Computed values

| Compound | Symmetry | System | Functional | Remark | Result | measured |
|---|---|---|---|---|---|---|
| intermetallic Fe5Co2Pt | R3m | +4.5% (0001) biaxial strain | HSE06 | - | net magnetic moment 2.51 μB per atom | - |
| CoNiB2 | Amm2 | - | RPA@r²SCAN | doubtful: it includes the strain energy of another functional's geometry | formation energy -0.20 eV per atom | - |
| magnesium mercury sulfide MgHg2S3 | Cc | - | SevenNet-0 (machine-learned potential) | without LO-TO splitting | highest zone-center phonon frequency 313 cm⁻¹ | - |
| Nb2SC MAX phase | P63/mmc | - | MS2 | - | volume 13.6 Å³ per atom | - |
| lutetium niobium oxide LuNbO4 | I41/amd | - | vdW-DF-C09 | - | hole mass (harmonic mean over directions) 1.432 m_e | - |
| thallium bismuth oxide Tl2BiO5 | C2/c | - | SCAN+rVV10 | - | calculated band gap 0.00 eV | - |
| In3GaAs2Sb2 | Amm2 | +2% biaxial strain in the (010) plane | N12 | - | calculated band gap 0.00 eV | - |
| 1T-Se2Ti | P-3m1 | at 4 GPa, starting from the P-3c1 structure | GFN1-xTB (tight binding) | - | density of states within about 0.4 eV of the Fermi level 1.830 states/eV per atom | - |
| intermetallic FeSnPb | Ima2 | alternating spin-up and spin-down (110) planes | BLYP | - | density of states within about 0.4 eV of the Fermi level 0.973 states/eV per atom; largest spin moment on one atom 2.219 μB | - |
| TiPt2CoGe2 | P-6m2 | at 6 GPa | PBEsol | - | net magnetic moment 0.12 μB per atom | - |
| C2H5NO2 | P31 | at 4 GPa | HSE06+D3 | - | calculated smallest direct gap 6.893 eV | C2H5NO2 (P31) at ambient pressure: optical gap 4.86 eV (UV-vis transmission) |
| intermetallic MnNi4 | I4/m | - | PBEsol | without LO-TO splitting | highest zone-center phonon frequency 264 cm⁻¹ | - |
| ordered Ga2CS0.5Se0.5 | I-4 | - | M06-SX | - | calculated smallest direct gap 2.347 eV; hole mass (harmonic mean over directions) 0.310 m_e | - |
| AlIn5P5Sb | Pmm2 | uniaxial strain ∥ [100]: +1% | LDA | - | calculated smallest direct gap 0.162 eV | - |
| La2Cu2O5 | Pbam | -1.6% biaxial strain in the (100) plane | r²SCAN+SOC | - | calculated band gap 0.00 eV | - |
| Mo2TiSe6 | P-31m | - | r²SCAN+rVV10 | - | density 6.289 g/cm³; mean distance to the nearest neighbour 2.533 Å; lattice constant a 5.862 Å; lattice constant c 6.332 Å; mean distance from the Mo site to its 6 nearest neighbours 2.552 Å | - |